Computed values

formula & space group & system & method & remark & result & experimental value \\
\hline
Ni2KS2 & No. 139 & (101) face, slab thickness = 3.7 Å & PET-OMat-S (machine-learned potential) & - & γ_surf 0.19 J m⁻² & - \\
TiZrS4 & No. 164 & neutral native zirconium interstitial, biaxially strained by +1% in the (0001) plane, cell of 24 atoms & rev-vdW-DF2 & doubtful & total spin moment per cell 0.225 μB; largest atomic spin magnetic moment 0.053 μB & - \\
α-BeCl2 & - & selenium atom occupying a chlorine lattice site, 25% Se-doped & PBE+D3(BJ) & - & total spin moment per cell 1 μB; largest atomic spin magnetic moment 0.511 μB & - \\
ZnGeO3 ilmenite & - & neutral zinc on the germanium site, 40-atom simulation cell, with respect to the elemental phases & MACE-MPA-0 (machine-learned potential) & - & E_form 3.49 eV & - \\
Hf5C2N3 & No. 166 & - & DFT (PBE) & - & volume 12.0 Å³ per atom & - \\
SiGeO4 & No. 65 & (010) face, slab thickness = 6.2 Å & PET-OMAD-S (machine-learned potential) & - & γ_surf 0.89 J m⁻² & - \\
ZnMg6S7 & No. 166 & neutral sulfur on the magnesium site (site 3 of 3), 42-site supercell & DFT (PBE) & - & total spin moment per cell 2 μB; largest atomic spin magnetic moment 0.571 μB & - \\
BiSc3SeTe5 & Cm & sheet, 2 layers & r2SCAN+D3(BJ)+SOC & doubtful: it includes the strain energy of another functional's geometry & cleaving energy 0.36 J m⁻² & - \\
BiSbS3 & No. 8 & freestanding sheet, number of layers: 2 & MACE-MPA-0+D3(BJ) (machine-learned potential) & - & cleaving energy 0.29 J m⁻² & - \\
RuO2 & No. 136 & - & DFT (PBE) & - & DOS within ~0.2 eV of E_F 0.595 states/eV per atom & - \\
Li2Te & - & (111) surface slab, ~11 Å thick, outermost Li replaced by In & SCAN & - & ionization potential (IP) 4.71 eV & - \\
CoFeB2 & No. 26 & (010) face, slab thickness = 3.9 Å & DFT (PBEsol) & - & work function 4.55 eV & - \\
PbGe3SSeTe2 & Pmm2 & - & DFT (PBE) & - & mean nearest-neighbour (NN) distance of germanium for a coordination number of 6 2.989 Å & - \\
GaScN2 & No. 166 & (10-10) face, slab thickness = 4.5 Å & DFT (PBEsol) & - & γ_surf 2.36 J m⁻² & - \\
NbVO4 & No. 119 & (100) face, slab thickness = 7.8 Å & DFT (PBE) & - & work function 4.55 eV & - \\
CuInSe2 & P-4m2 & - & PET-MAD-S 1.6 (machine-learned potential) & - & bulk elastic modulus 59 GPa & CuInSe2 (I-42d): bulk modulus = 75 GPa \\
KF & Fm-3m & (110) surface, 3.8 Å film & PBE+D3(BJ) & doubtful: it includes the strain energy of another functional's geometry & γ_surf 0.50 J m⁻² & - \\
InTe & No. 194 & - & MACE-MPA-0 (machine-learned potential) & - & volume 31.6 Å³ per atom & InTe (Fm-3m): volume = 29.22 Å³/atom (diffraction) \\
InBPAs & No. 156 & - & revPBE & - & DOS within ~0.2 eV of E_F 0.052 states/eV per atom & - \\
γ-Y2Si2O7 & No. 14 & (010) face, slab thickness = 16.2 Å & AM05 & - & CBM depth below vacuum 1.81 eV & - \\
2H-WSe2 & - & - & PBE0@PBE & - & computed largest gap near E_F 1.988 eV; computed highest occupied to lowest unoccupied eigenvalue gap 1.988 eV & band gap = 1.2 eV (2H) \\
HgCd4S5 & No. 8 & - & DFT (PBEsol) & - & computed largest gap near E_F 0.386 eV; computed highest occupied to lowest unoccupied eigenvalue gap 0.386 eV & - \\
baddeleyite-type TiO2 & No. 14 & (001) face, slab thickness = 7.5 Å & DFT (PBE) & - & average nearest-neighbour interatomic distance 1.838 Å; film thickness (nucleus to nucleus) 6.877 Å; min. internuclear distance 1.788 Å & - \\
WMoTe4 & Pmn21 & sheet, 2 layers & DFT-LDA & - & DOS within ~0.2 eV of E_F 0.211 states/eV per atom & - \\
NiTa2S5 & No. 63 & lanthanum atom occupying a tantalum lattice site, 12.5% La-doped & PBE+D3(BJ) & - & length of lattice vector a 3.456 Å; b-axis length 11.70 Å; c lattice constant 15.50 Å; mean dopant-site bond length (CN = 8) 2.861 Å; relative change in mean atomic volume 3.498 % & - \\
hcp Ru & - & (0001) face, slab thickness = 12.7 Å & LDA (VWN) & - & DOS within ~0.2 eV of E_F 0.966 states/eV per atom & - \\
AlGa3P3As & No. 160 & (11-20) face, slab thickness = 9.7 Å & DFT (PBEsol) & - & γ_surf 0.85 J m⁻² & - \\
Ta2Ti3Si3 & No. 40 & - & DFT (PBE) & - & DOS within ~0.4 eV of E_F 0.771 states/eV per atom & - \\
rock-salt RbH & Fm-3m & neutral Cu interstitial, 32-atom cell & DFT (PBEsol) & - & maximum change in position of a host atom 0.878 Å & - \\
HfSSe & P2/m & sheet, 3 layers & HSE06@PBE & - & computed band-gap energy 1.41 eV & - \\
beta-InSe & No. 194 & freestanding sheet, number of layers: 3 & DFT-LDA & - & computed lowest direct bandgap 0.750 eV & bulk InSe (P63/mmc): band gap = 1.34 eV (single crystal, 17 K, optical absorption edge) \\
NbTi3N4 & No. 123 & (110) face, slab thickness = 8.6 Å & DFT (PBE) & - & DOS within ~0.2 eV of E_F 0.464 states/eV per atom & - \\